{"compound": "Th3P4-type La3S4", "method": "BEEF-vdW", "modulus of elasticity in shear (isotropic) [GPa]": 27.7, "E_iso [GPa]": 73.3, "orientation-averaged Poisson's ratio": 0.325, "elastic modulus C11 [GPa]": 108, "elastic modulus C12 [GPa]": 50.6, "elastic modulus C13 [GPa]": 50.6}
{"compound": "cubic NdB6 (neodymium hexaboride)", "space_group": "Pm-3m, #221", "measured": "C11 469 GPa (single crystal, 200 K, ultrasonic), C12 73 GPa (single crystal, 200 K, ultrasonic)", "method": "PBE0", "modulus of elasticity in shear (isotropic) [GPa]": 111, "E_iso [GPa]": 278, "orientation-averaged Poisson's ratio": 0.248, "elastic modulus C11 [GPa]": 489, "elastic modulus C12 [GPa]": 30.7, "elastic modulus C13 [GPa]": 30.7}
{"compound": "cubic sodium chlorate", "measured": "shear modulus 13.56 GPa (cubic, 298 K, Hill average of single-crystal constants, resonance), Poisson's ratio 0.271 (cubic, 298 K, Hill average of single-crystal constants, ultrasonic pulse), C11 61.5 GPa (77 K, ultrasonic pulse superposition), C12 14.1 GPa (single crystal, 293 K, ultrasonic)", "method": "revPBE", "modulus of elasticity in shear (isotropic) [GPa]": 9.60, "E_iso [GPa]": 24.2, "orientation-averaged Poisson's ratio": 0.259, "elastic modulus C11 [GPa]": 29.9, "elastic modulus C12 [GPa]": 10.1, "elastic modulus C13 [GPa]": 10.1}
{"compound": "body-centered cubic molybdenum", "measured": "shear modulus 125.6 GPa (bcc, polycrystal, 298 K), Young's modulus 330 GPa (bcc, 293 K), Poisson's ratio 0.31 (polycrystal, arc-cast), C11 460 GPa (single crystal, 293 K, ultrasonic), C12 161.6 GPa (298 K, ultrasonic pulse superposition)", "method": "r2SCAN", "modulus of elasticity in shear (isotropic) [GPa]": 126, "E_iso [GPa]": 327, "orientation-averaged Poisson's ratio": 0.301, "elastic modulus C11 [GPa]": 491, "elastic modulus C12 [GPa]": 165, "elastic modulus C13 [GPa]": 165}
{"compound": "α-bismuth(III) telluride", "measured": "shear modulus 18 GPa (polycrystal, 300 K, resonant ultrasound), Young's modulus 32 GPa, C11 68.5 GPa (280 K, ultrasound), C12 21.8 GPa (280 K, ultrasound), C13 27 GPa (280 K, ultrasound)", "method": "LDA", "modulus of elasticity in shear (isotropic) [GPa]": 24.7, "E_iso [GPa]": 61.7, "orientation-averaged Poisson's ratio": 0.247, "elastic modulus C11 [GPa]": 79.7, "elastic modulus C12 [GPa]": 20.6, "elastic modulus C13 [GPa]": 29.2}
{"compound": "crednerite (MnCuO2)", "method": "r2SCANh", "modulus of elasticity in shear (isotropic) [GPa]": 46.6, "E_iso [GPa]": 125, "orientation-averaged Poisson's ratio": 0.343, "elastic modulus C11 [GPa]": 136, "elastic modulus C12 [GPa]": 59.7, "elastic modulus C13 [GPa]": 89.2}
{"compound": "hexagonal ReB4 (rhenium tetraboride)", "space_group": "P63/mmc, #194", "method": "revPBE+D3", "modulus of elasticity in shear (isotropic) [GPa]": 244, "E_iso [GPa]": 588, "orientation-averaged Poisson's ratio": 0.203, "elastic modulus C11 [GPa]": 613, "elastic modulus C12 [GPa]": 136, "elastic modulus C13 [GPa]": 122}
{"compound": "half-Heusler CoHfSb", "space_group": "F-43m, #216", "measured": "Young's modulus 192 GPa (half-Heusler, polycrystal, spark plasma sintered, PEM)", "method": "HSE06", "modulus of elasticity in shear (isotropic) [GPa]": 94.8, "E_iso [GPa]": 237, "orientation-averaged Poisson's ratio": 0.250, "elastic modulus C11 [GPa]": 310, "elastic modulus C12 [GPa]": 81.4, "elastic modulus C13 [GPa]": 81.4}
{"compound": "face-centered cubic metallic lead", "measured": "shear modulus 5.39 GPa (298 K), Young's modulus 16 GPa, Poisson's ratio 0.44 (fcc), C11 48.8 GPa (fcc, 300 K), C12 42.3 GPa (at room temperature, on a single crystal)", "method": "r2SCAN+rVV10", "modulus of elasticity in shear (isotropic) [GPa]": 11.7, "E_iso [GPa]": 32.5, "orientation-averaged Poisson's ratio": 0.387, "elastic modulus C11 [GPa]": 55.2, "elastic modulus C12 [GPa]": 44.1, "elastic modulus C13 [GPa]": 44.1}
{"compound": "MAX-phase V2GeC", "method": "OFR2", "modulus of elasticity in shear (isotropic) [GPa]": 107, "E_iso [GPa]": 272, "orientation-averaged Poisson's ratio": 0.272, "elastic modulus C11 [GPa]": 300, "elastic modulus C12 [GPa]": 136, "elastic modulus C13 [GPa]": 152}
{"compound": "NASICON-type RbTi2P3O12", "method": "optB88-vdW", "modulus of elasticity in shear (isotropic) [GPa]": 57.8, "E_iso [GPa]": 149, "orientation-averaged Poisson's ratio": 0.290, "elastic modulus C11 [GPa]": 164, "elastic modulus C12 [GPa]": 67.0, "elastic modulus C13 [GPa]": 102}
{"compound": "Ca4GdO(BO3)3", "space_group": "Cm", "method": "HSE06+D3", "modulus of elasticity in shear (isotropic) [GPa]": 45.2, "E_iso [GPa]": 119, "orientation-averaged Poisson's ratio": 0.322, "elastic modulus C11 [GPa]": 182, "elastic modulus C12 [GPa]": 71.8, "elastic modulus C13 [GPa]": 89.1}
{"compound": "hexagonal Ti3SiC2 (titanium silicocarbide)", "space_group": "P63/mmc, #194", "measured": "shear modulus 143 GPa (polycrystal, ultrasound), Young's modulus 340 GPa (298 K), Poisson's ratio 0.2 (polycrystal)", "method": "PBEsol", "modulus of elasticity in shear (isotropic) [GPa]": 149, "E_iso [GPa]": 358, "orientation-averaged Poisson's ratio": 0.198, "elastic modulus C11 [GPa]": 387, "elastic modulus C12 [GPa]": 95.3, "elastic modulus C13 [GPa]": 110}
{"compound": "rock-salt niobium mononitride", "measured": "shear modulus 165 GPa (Voigt average of elastic constants measured by neutron scattering), Young's modulus 400 GPa (sound velocity), Poisson's ratio 0.26 (sound velocity), C11 608 GPa (295 K, neutron scattering), C12 134 GPa (295 K, neutron scattering)", "method": "LAK", "modulus of elasticity in shear (isotropic) [GPa]": 125, "E_iso [GPa]": 329, "orientation-averaged Poisson's ratio": 0.318, "elastic modulus C11 [GPa]": 652, "elastic modulus C12 [GPa]": 126, "elastic modulus C13 [GPa]": 126}
{"compound": "NaCl-type ytterbium monosulfide", "method": "revPBE+D3", "modulus of elasticity in shear (isotropic) [GPa]": 57.6, "E_iso [GPa]": 135, "orientation-averaged Poisson's ratio": 0.173, "elastic modulus C11 [GPa]": 203, "elastic modulus C12 [GPa]": 1.9, "elastic modulus C13 [GPa]": 1.9}
{"compound": "fcc strontium", "measured": "shear modulus 6.03 GPa, Young's modulus 15.7 GPa (α (A1), 298 K), Poisson's ratio 0.28 (α (A1), 298 K), C11 14.7 GPa (single crystal, 298 K), C12 9.9 GPa (single crystal, 298 K)", "method": "vdW-DF3-opt2", "modulus of elasticity in shear (isotropic) [GPa]": 7.39, "E_iso [GPa]": 18.6, "orientation-averaged Poisson's ratio": 0.258, "elastic modulus C11 [GPa]": 15.7, "elastic modulus C12 [GPa]": 11.4, "elastic modulus C13 [GPa]": 11.4}
{"compound": "tetragonal LuNi2B2C (lutetium nickel borocarbide)", "space_group": "I4/mmm, #139", "measured": "C11 293.9 GPa (77 K, ultrasonic phase method), C12 163.4 GPa (77 K, ultrasonic phase method)", "method": "rVV10", "modulus of elasticity in shear (isotropic) [GPa]": 72.7, "E_iso [GPa]": 193, "orientation-averaged Poisson's ratio": 0.327, "elastic modulus C11 [GPa]": 272, "elastic modulus C12 [GPa]": 156, "elastic modulus C13 [GPa]": 129}
{"compound": "alpha-cesium chloride", "space_group": "Pm-3m, #221", "measured": "shear modulus 10.1 GPa, Young's modulus 25 GPa, Poisson's ratio 0.266 (CsCl type, 298 K, Hill average from single-crystal constants, ultrasonic pulse), C11 36.44 GPa (single crystal, 298 K), C12 9.2 GPa (single crystal, 293 K, ultrasonic)", "method": "HSE06+D3", "modulus of elasticity in shear (isotropic) [GPa]": 12.0, "E_iso [GPa]": 29.8, "orientation-averaged Poisson's ratio": 0.245, "elastic modulus C11 [GPa]": 39.0, "elastic modulus C12 [GPa]": 9.8, "elastic modulus C13 [GPa]": 9.8}
{"compound": "rock-salt RbCl", "space_group": "Fm-3m", "measured": "shear modulus 7.61 GPa (rock salt, 298 K, Hill average from single-crystal stiffnesses, ultrasonic pulse), Young's modulus 19 GPa (polycrystal, 298 K), Poisson's ratio 0.3 (polycrystal, 298 K), C11 36.24 GPa (cubic, single crystal, 300 K), C12 6.45 GPa (300 K)", "method": "r2SCAN", "modulus of elasticity in shear (isotropic) [GPa]": 8.34, "E_iso [GPa]": 21.4, "orientation-averaged Poisson's ratio": 0.287, "elastic modulus C11 [GPa]": 40.3, "elastic modulus C12 [GPa]": 5.0, "elastic modulus C13 [GPa]": 5.0}
{"compound": "hexagonal close-packed ruthenium metal", "measured": "shear modulus 170 GPa (hcp, 298 K, annealed), Young's modulus 414 GPa (hcp, 293 K, static), Poisson's ratio 0.25 (hcp), C11 564 GPa (single crystal, 295 K, picosecond acoustics), C12 187.8 GPa (hcp, single crystal, 298 K, adiabatic), C13 168.2 GPa (hcp, single crystal, 298 K)", "method": "SCAN", "modulus of elasticity in shear (isotropic) [GPa]": 218, "E_iso [GPa]": 543, "orientation-averaged Poisson's ratio": 0.246, "elastic modulus C11 [GPa]": 633, "elastic modulus C12 [GPa]": 207, "elastic modulus C13 [GPa]": 200}
{"compound": "pyrite-type platinum diarsenide", "method": "revPBE+D3", "modulus of elasticity in shear (isotropic) [GPa]": 93.7, "E_iso [GPa]": 235, "orientation-averaged Poisson's ratio": 0.254, "elastic modulus C11 [GPa]": 333, "elastic modulus C12 [GPa]": 71.8, "elastic modulus C13 [GPa]": 71.8}
{"compound": "pyrochlore yttrium dititanate", "measured": "C11 329.5 GPa (single crystal, resonant ultrasound spectroscopy)", "method": "vdW-DF-cx", "modulus of elasticity in shear (isotropic) [GPa]": 106, "E_iso [GPa]": 270, "orientation-averaged Poisson's ratio": 0.272, "elastic modulus C11 [GPa]": 349, "elastic modulus C12 [GPa]": 122, "elastic modulus C13 [GPa]": 122}
{"compound": "gahnite (zinc aluminate)", "measured": "shear modulus 95.1 GPa (gahnite, Voigt-Reuss-Hill average, Brillouin scattering), Young's modulus 282 GPa (polycrystal), C11 295 GPa (spinel, single crystal, 298 K, Brillouin scattering), C12 163 GPa (spinel, single crystal, 298 K, Brillouin scattering)", "method": "B3LYP", "modulus of elasticity in shear (isotropic) [GPa]": 111, "E_iso [GPa]": 282, "orientation-averaged Poisson's ratio": 0.268, "elastic modulus C11 [GPa]": 296, "elastic modulus C12 [GPa]": 155, "elastic modulus C13 [GPa]": 155}
{"compound": "NaCl-type ytterbium monoselenide", "method": "PBE+D3", "modulus of elasticity in shear (isotropic) [GPa]": 43.7, "E_iso [GPa]": 105, "orientation-averaged Poisson's ratio": 0.195, "elastic modulus C11 [GPa]": 159, "elastic modulus C12 [GPa]": 6.1, "elastic modulus C13 [GPa]": 6.1}